Computed values

Calculations on LaAu2Si2 (P4/nmm) with DFT (r2SCAN) yield a calculated E_g of 0.0 eV. Calculations on CrAl (Fd-3m) with hybrid DFT (HSE06) yield a calculated E_g of 0.9 eV. Calculations on tin diselenide (SnSe2) (R-3m, no. 166) with hybrid DFT (HSE06) yield a calculated min. direct gap of 1.481 eV. In experiments on SnSe2 (phase not stated), the smallest direct gap is 1.97 eV (single crystal, 77 K, allowed direct transitions, n-type, optical absorption). With PBEsol+D3, we obtain for ordered In0.75Ga0.25As (Amm2, no. 38) a calculated E_g of 0.0 eV. Experimentally, In0.75Ga0.25As (alloy, F-43m) has a band gap of 0.57 eV (13 K, photoluminescence).